Computed values

GGA-PBEsol run on RuCuAl4 (R-3m) finished: ΔEf = -0.23 eV per atom
GGA-PBE run on C7 Si6 Ti1 (R3m), Al on the Si site (AlSi) (site 6 of 6), 16.7% Al (remark: doubtful) finished: net μ_spin per cell = 0.286 Bohr magnetons, maximum local spin moment = 0.177 Bohr magnetons
PBEsol+D3(BJ) run on C1 S1 Si1 Zn1 (R3m), (11-20) facet, 6.6 Å film finished: calculated band gap Eg = 1.08 eV
GGA-PBE run on ScInO₃ (scandium indium oxide) (R3c) finished: mean clamped-ion dielectric constant = 4.806, isotropically averaged refractive index n(λ → ∞) = 2.192, birefringence (ne − no) = -0.069
WC run on Ge1 Se1 Sn2 Te2 (P3m1), neutral O interstitial (Oᵢ), 24-atom cell, from the pure elements (remark: doubtful: it includes the strain energy of another functional's geometry) finished: ΔEf = -0.86 eV
DFT-LDA run on Mo1 Se1 Te1 (Cm), atomically thin sheet, 3 layers (remark: doubtful) finished: conduction band minimum below the vacuum level = 4.12 eV
DFT-LDA run on lautite (CuAsS), (100) facet, 11.3 Å film finished: E_vac − E_VBM = 4.61 eV
GGA-PBEsol run on ferroelectric LiTaO3 (R3c), neutral O interstitial, 40-atom cell finished: maximum host-atom displacement = 0.758 angstrom
PET-MAD-S 1.6 (machine-learned potential) run on MoNbAs₂ (molybdenum niobium arsenide) (P-3m1), (10-10) facet, 11.5 Å film finished: surface formation energy = 1.42 J m⁻²
GGA-PBEsol run on InGaAlAs₃ (indium gallium aluminum arsenide) (Pm) finished: calculated largest Eg near the Fermi energy = 0.427 eV, calculated E_LUMO − E_HOMO = 0.427 eV
PBE+D3(BJ) run on Cu2WP2Cl2 (Fmm2), sheet, 2 layers (remark: doubtful) finished: conduction band minimum below the vacuum level = 3.80 eV
GGA-PBE run on Al2PSb (C2) finished: a-axis length = 5.855 angstrom, lattice constant b = 5.849 angstrom, cell length c = 5.883 angstrom, calculated density = 3.407 g/cc, mean NN distance = 2.494 angstrom, average distance d_avg from Sb to the 4 nearest atoms = 2.639 angstrom
DFT-LDA run on vacancy-ordered double perovskite cesium tin(IV) iodide, (111) facet, 13.9 Å film finished: conduction band minimum below the vacuum level = 5.56 eV
GGA-PBEsol run on orthorhombic strontium zirconate (Pnma), (001) facet, 11.5 Å film finished: conduction band minimum below the vacuum level = 2.04 eV
r2SCAN meta-GGA run on B2 AlRu finished: DOS within ~0.4 eV of EF = 0.698 states/eV per atom, G_Hill = 117.3 GPa, E_Hill = 299.1 GPa, C11 = 346.9 GPa, C12 = 158.4 GPa, C44 = 135.9 GPa; vs measured: shear modulus 106 GPa (polycrystal, experimental column of Table 8), Young's modulus 271 GPa (polycrystal, experimental column of Table 8)
PET-MAD-S 1.6 (machine-learned potential) run on Br4 Cl2 Mg3, atomically thin sheet finished: mean 2D Young's modulus = 35.85 N/m